Computed values

Q: What does DFT-HSE06 give for BaMgZnGa2 [I-4m2] (-1% uniaxial strain along [110])?
A: The lowest zone-centre optic mode frequency (negative when imaginary) is 86.79 cm^-1.

Task: estimate the DFT-r2SCAN result for Cu2CdSnSeTe3 [Cm] (uniaxial [010] strain of +1.5%).
Answer: lowest zone-centre optic mode frequency (negative when imaginary) 45.09 cm^-1

Q: What does DFT-HSE06 give for BaMgAl [I4/mmm] (uniaxial [110] strain of +1%)?
A: The lowest zone-centre optic mode frequency (negative when imaginary) is 68.70 cm^-1.

Q: What does DFT-PBEsol give for CaSO4 [Pmn21]?
A: The lowest zone-centre optic mode frequency (negative when imaginary) is 87.65 cm^-1.

Task: estimate the DFT-r2SCAN result for BaPO3 [R3m].
Answer: lowest zone-centre optic mode frequency (negative when imaginary) -30.80 cm^-1

Q: What does DFT-PBEsol give for CaMg2Sb2 [P-3m1] (uniaxial [11-20] strain of +1.5%)?
A: The lowest zone-centre optic mode frequency (negative when imaginary) is 76.87 cm^-1, the average lattice thermal conductivity at 300 K is 4.901 W m-1 K-1, the 300 K lattice thermal conductivity (LTC) transverse to the c axis is 4.928 W m-1 K-1, the κL along the c axis at 300 K is 4.846 W m-1 K-1 and the average κL at 300 K (isotopically pure) is 4.958 W m-1 K-1.
In the lab, unstrained CaMg2Sb2 (P-3m1) shows a thermal conductivity of 4.55 W/(m K) (polycrystal, 295 K, laser flash).

Q: What does DFT-r2SCAN give for SrLa2SnO6 [R-3] (-3% uniaxial strain along [11-20])?
A: The lowest zone-centre optic mode frequency (negative when imaginary) is 96.80 cm^-1, the ε∞ (isotropic average) is 4.030 and the zero-frequency electronic refractive index (directional average) is 2.008.

Q: What does DFT-r2SCAN give for VSi5C6 [P3m1]?
A: The lowest zone-centre optic mode frequency (negative when imaginary) is 113.4 cm^-1.

Q: What does HSE03 give for Mn2FePb [F-43m] (remark: not the ground state)?
A: The lowest zone-centre optic mode frequency (negative when imaginary) is 94.36 cm^-1.

Q: What does Stillinger-Weber (force field) give for cinnabar-type CdTe [P3121] (-0.5% uniaxial strain along [1-100])?
A: The lowest zone-centre optic mode frequency (negative when imaginary) is 16.12 cm^-1.

Q: What does DFT-PBEsol give for Ba2BiSbO6 [C2/m]?
A: The lowest zone-centre optic mode frequency (negative when imaginary) is 53.96 cm^-1, the ε∞ (isotropic average) is 5.519 and the zero-frequency electronic refractive index (directional average) is 2.349.

Q: What does DFT-r2SCAN give for MnAlSi [I4/mmm]?
A: The lowest zone-centre optic mode frequency (negative when imaginary) is 135.2 cm^-1.

Q: What does DFT-r2SCAN give for Ni4InGe3 [Im-3m] (remark: doubtful)?
A: The lowest zone-centre optic mode frequency (negative when imaginary) is -45.70 cm^-1.

Q: What does rVV10 give for Sc3AsS2Se4 [Cm] (+2.25% uniaxial strain along [010])?
A: The lowest zone-centre optic mode frequency (negative when imaginary) is 58.52 cm^-1.

Task: estimate the DFT-PBEsol result for ThOsH6 [R-3m] (under 2 GPa pressure).
Answer: lowest zone-centre optic mode frequency (negative when imaginary) 76.87 cm^-1, ε∞ (isotropic average) 9.872, zero-frequency electronic refractive index (directional average) 3.142 and extraordinary minus ordinary refractive index 0.018

Task: estimate the DFT-HSE06 result for ScInSe2 [P63/mmc] (+1% biaxial strain in the (0001) plane).
Answer: lowest zone-centre optic mode frequency (negative when imaginary) 35.75 cm^-1